DFT results

We ran MACE-MPA-0 (machine-learned potential) on a Mn_Ta center (next to 6 Ir, 5 Si and 4 Ta) in Ir4Ta3ZrSi4 (space group Pm) (1 in 6) and found that its energy of substitution is 0.9 eV. We ran DFT-PBEsol on AgCu15Al4 (space group P4/mmm) and found that its D(E) averaged from about 0.4 eV below to about 0.4 eV above E_F is 0.314 states/eV per atom. We ran DFT-PBEsol on an Al_Si center (site 1 of 2) in ordered Sn0.25Si0.25Ge0.5 (space group P-4m2) (1 in 8) and found that its energy of substitution is 0.2 eV. When a (100)-cut slab of AuGeTe4 (about 10 Å thick (on the ordered crystal's own axes)) is calculated with DFT-PBEsol, the D(E) averaged from about 0.2 eV below to about 0.2 eV above E_F is 0.613 states/eV per atom. We ran PET-OMat-S+D3(BJ) (machine-learned potential) on Al3Ga5Se7S (space group P3m1) and found that its C44 is 8.52 GPa and its Poisson's ratio (Hill) is 0.242. We ran mBEEF on the Ir2Sc3Mg (110) surface (space group P4/mmm) (8.8 Å film) and found that its calculated bandgap is 0.0 eV. We ran r2SCAN+SOC on the SnTiZr (10-10) surface (space group P-62m) (12.9 Å film) and found that its work function Φ is 3.8 eV. We ran hybrid DFT (HSE06) on SiO2 (space group P212121) and found that its volume is 15 Å³ per atom. When it is measured, the volume is 15.57 Å³/atom (diffraction). We ran rev-vdW-DF2 on a Hf_Nb center (14-fold site) in MoNb5Ti2 (space group I4/mmm) (1 in 20) and found that its D(E) averaged from about 0.4 eV below to about 0.4 eV above E_F is 1.462 states/eV per atom. We ran r2SCAN+SOC on Bi substituting for Sn (next to 3 Ge and 1 Si) in Si2GeSn (space group P3m1) (1 in 12) (remark: doubtful) and found that its energy of substitution is 1.1 eV. We ran DFT-PBEsol on the (110) surface of NpTe (space group Fm-3m) (6.5 Å film) and found that its work function Φ is 3.1 eV. When the Zn3SeTe2 (010) surface (space group Cc) (12.6 Å film) is calculated with HISS+SOC, the electron affinity χ is 3.3 eV. We ran DFT (LDA) on a Mo_S[0] center (site 4 of 8) in MoNb2ZrS8 (space group P3m1) (36-atom cell, from the pure elements) (remark: doubtful: it includes the strain energy of another functional's geometry) and found that its energy of formation is 3.9 eV. When YSi2 (space group P6/mmm) is calculated with DFT (LDA), the D(E) averaged from about 0.4 eV below to about 0.4 eV above E_F is 0.539 states/eV per atom. When a (001) film of WCr (about 12 Å thick, with Ta for the outermost W) is calculated with DFT (LDA), the calculated bandgap is 0.0 eV. When the Sn2InPdBa (100) surface (space group I4mm) (4.8 Å film) is calculated with hybrid DFT (HSE06), the calculated bandgap is 0.0 eV. When the Ta4HfC5 (001) surface (space group I4/m) (4.5 Å film) is calculated with hybrid DFT (HSE06), the work function Φ is 3.1 eV. When a Vac_C[0] center (site 3 of 3) in Nb2TaTiC3 (space group R3m) (28-atom cell) is calculated with hybrid DFT (HSE06), the D(E) averaged from about 0.4 eV below to about 0.4 eV above E_F is 0.247 states/eV per atom. We ran DFT (LDA) on Ca substituting for Rb in RbTe (space group Pbam) (1 in 16) (remark: doubtful: the cells may be in different spin or electronic states, so their differences needn't come from the stated change) and found that its calculated widest gap in the density of states around E_F is 0.294 eV. When a neutral Sn vacancy (site 5 of 5) in Mg3Sn5O8 (space group Pm) (32-atom cell, from the pure elements) is calculated with r2SCAN+D3(BJ), the energy of formation is 1.9 eV. When an As_Al center in delafossite AlAgO2 (space group R-3m) (1 in 16) is calculated with DFT-PBEsol, the energy of substitution is 6.3 eV. When a 2D form of MoWS3Se (space group P2/m) (2 layers) is calculated with r2SCAN+D3(BJ), the valence band maximum below the vacuum level is 5.8 eV. We ran DFT-PBEsol on Sn2Mn3 (space group R-3m) (remark: not the ground state) and found that its C13 is 54.86 GPa, its C33 is 216.9 GPa, its C44 is 47.32 GPa, its maximum atom-resolved spin moment is 1.365 μ_B, its Poisson's ratio (Hill) is 0.315 and its longitudinal wave velocity of the polycrystalline aggregate is 4.629 km s⁻¹. Experimentally, Sn2Mn3 (Pnma) has an ordered moment of 2.3 μB (powder, for Mn, neutron diffraction at low temperature). When Bi4Y5Sb (space group Immm) is calculated with DFT-PBEsol, the formation enthalpy is -1.0 eV/atom. We ran DSH on a Mg_Li center (site 2 of 2) in hexagonal LiO (1 in 16) (remark: doubtful) and found that its calculated widest gap in the density of states around E_F is 2.449 eV. Experimentally, undoped LiO (P63/mmc) has an optical gap of 3.0 eV (powder, 295 K, UV/Vis diffuse reflectance). We ran rev-vdW-DF2 on a Vac_Nb[0] center (next to 4 Nb and 4 Ti) in Nb3Ti (space group Fm-3m) (32-atom cell) and found that its D(E) averaged from about 0.4 eV below to about 0.4 eV above E_F is 1.531 states/eV per atom. We ran mBEEF on a Se_S center (next to 1 Mg and 3 Ti) in Ti3ScMg2S8 (space group R-3m) (1 in 16) (remark: doubtful: it includes the strain energy of another functional's geometry) and found that its energy of substitution is 0.5 eV. When a neutral P vacancy (next to 2 Ga and 2 In) in In3GaP2Sb2 (space group Pm) (32-atom cell, from the pure elements) is calculated with PET-OMat-S (machine-learned potential), the energy of formation is 1.0 eV. We ran DFT-PBEsol on HfSb2 (space group I4/mcm) and found that its formation enthalpy is -0.5 eV/atom. When InPdTiZr (space group P4mm) is calculated with DFT (r2SCAN), the formation enthalpy is -0.4 eV/atom. When In3PtPd2Ti3 (space group P-62m) is calculated with hybrid DFT (HSE06), the calculated bandgap is 0.0 eV. We ran DFT-PBEsol on the Sr2SbSnP (010) surface (space group P21/m) (4.4 Å film) and found that its valence band maximum below the vacuum level is 4.0 eV.